Simulation summary

| Formula | Space group | System | Functional | Remark | Result | observed |
|---|---|---|---|---|---|---|
| TaTi4C5 | I4/m | at a pressure of 10 GPa | HSE06 | - | near-Fermi-level density of states (DOS, window half-width ≈ 0.2 eV) 0.150 states/eV per atom | - |
| B2 TiNi | Pm-3m | at a pressure of 16 GPa | PBEsol | - | near-Fermi-level density of states (DOS, window half-width ≈ 0.2 eV) 1.272 states/eV per atom; avg. Fermi velocity vF 3.718 10⁵ m/s | - |
| Pt2AgNiSi4 | Pm | - | r2SCAN | - | average volume per atom 14.8 Å^3/atom | - |
| Fe6MnGe6 | Immm | - | PBEsol | - | average volume per atom 12.9 Å^3/atom | - |
| AuIn2 | Pnma | -2% biaxial strain in the (010) plane | PET-MAD-S 1.6 (machine-learned potential) | - | average volume per atom 22.3 Å^3/atom | unstrained AuIn2 (Fm-3m): volume = 22.91 Å³/atom (diffraction) |
| Al2Cd3Sr | P6/mmm | with the lattice vectors of SrAg3Al2 | PBEsol | - | bulk modulus 92 GPa | - |
| Ta2CoGe2 | C2/m | - | PBEsol | - | near-Fermi-level density of states (DOS, window half-width ≈ 0.2 eV) 0.612 states/eV per atom | - |
| PdNi2Ag2In | P3m1 | - | WC | - | near-Fermi-level density of states (DOS, window half-width ≈ 0.2 eV) 0.604 states/eV per atom | - |
| Ni2Cu2Al3 | I4mm | - | r2SCAN | - | density 6.401 g cm⁻³; average nearest-neighbor distance 2.478 angstrom; lattice constant a 2.921 angstrom; c-axis length 19.79 angstrom; average nearest-neighbor distance at the 8-coordinate Ni site 2.475 angstrom | - |
| CuNbMo14 | Cmmm | - | r2SCAN | - | theoretical bandgap energy 0.00 eV | - |
| Mo4V9 | R-3m | - | HSE06 | - | theoretical bandgap energy 0.00 eV | - |
| NbCo | Pm-3m | with the lattice vectors of CoV | MS1 | - | near-Fermi-level density of states (DOS, window half-width ≈ 0.2 eV) 0.444 states/eV per atom; avg. Fermi velocity vF 6.212 10⁵ m/s; electron spin polarization in an energy window around EF 25.88 %; largest local spin magnetic moment μ_spin 1.472 μB | - |
| monoclinic CaGe2O5 | - | +1.8% [100]/[010] shear strain | WC | - | theoretical lowest direct bandgap 2.655 eV | - |
| Co4NiV3Si4 | Pm | - | PET-OMat-S (machine-learned potential) | without LO-TO splitting | highest phonon wavenumber at q = 0 (without LO–TO splitting) 457 cm^-1 | - |
| Pd2Co3Fe3 | P4mm | at a pressure of 6 GPa | PBEsol | - | near-Fermi-level density of states (DOS, window half-width ≈ 0.2 eV) 0.686 states/eV per atom; electron spin polarization in an energy window around EF -54.63 %; largest local spin magnetic moment μ_spin 2.815 μB | - |
| Co2MoCrTi4 | P4/mmm | - | HSE06 | doubtful: it includes the strain energy of another functional's geometry | formation energy per atom -0.25 eV/atom | - |
| C6H8N10O10 | P-1 | +1% biaxial strain in the (001) plane | r²SCAN+D4 | - | theoretical bandgap energy 2.71 eV | - |
| SiTe | Cmc21 | initial space group Cmc21 | LDA | - | bulk modulus 33 GPa | - |
| NbHfSe2Te2 | C2/m | (100) plane strained biaxially by -1% | r²SCAN+rVV10 | - | average volume per atom 26.0 Å^3/atom | - |
| NiIr3La2P4 | P-4m2 | +3.6% [110]/[001] shear strain | BLYP | doubtful: the cells may differ in a second way, such as a distortion that only some of them made, so their differences needn't come from the stated change | near-Fermi-level density of states (DOS, window half-width ≈ 0.2 eV) 0.583 states/eV per atom | - |
| Pt2MnZr | Pmmm | - | r²SCAN-L | not the ground state | near-Fermi-level density of states (DOS, window half-width ≈ 0.4 eV) 0.746 states/eV per atom; largest local spin magnetic moment μ_spin 2.856 μB | - |
| 4H-SnS2 | - | - | MACE-MPA-0+D3(BJ) (machine-learned potential) | - | average volume per atom 22.2 Å^3/atom | - |
| Zr3HfS3Se5 | Cm | at a pressure of 4 GPa | HSE06+D3(BJ) | - | theoretical bandgap energy 0.69 eV | - |
| Zn2AuGe | P4/mmm | - | r2SCAN | - | formation energy per atom 0.07 eV/atom | - |
| Bi3GaS3Te3 | Pm | - | rev-vdW-DF2 | - | average electron effective mass 0.24 mₑ | - |
| La2Cu3AlSn4 | P-4m2 | - | PBEsol | - | density 7.497 g cm⁻³; average nearest-neighbor distance 2.740 angstrom; lattice constant a 4.435 angstrom; c-axis length 10.93 angstrom; average distance from the Cu site to the atoms in its nearest-neighbour shell 2.635 angstrom | - |
| Au3CuNi8 | P-6m2 | at a pressure of 1.5 GPa | PBEsol | - | volume strain εV -0.756 % | - |
| BiAlSiS | P3m1 | - | mBEEF | doubtful: it includes the strain energy of another functional's geometry | formation energy per atom -0.29 eV/atom | - |
| C6H7NS3 | P21/m | - | r2SCAN | - | average electron effective mass 2.00 mₑ | - |
| In4GaAsSb4 | Imm2 | -0.8% biaxial strain in the (001) plane | PBEsol | - | average of the two in-plane principal stresses (tension taken as positive) -0.530 GPa | - |
| TiHfO4 | P-421m | - | vdW-DF2 | - | theoretical lowest direct bandgap 2.433 eV | - |
| Pd6Ti2HfMg3 | Cmmm | - | MACE-MPA-0 (machine-learned potential) | - | average volume per atom 16.7 Å^3/atom | - |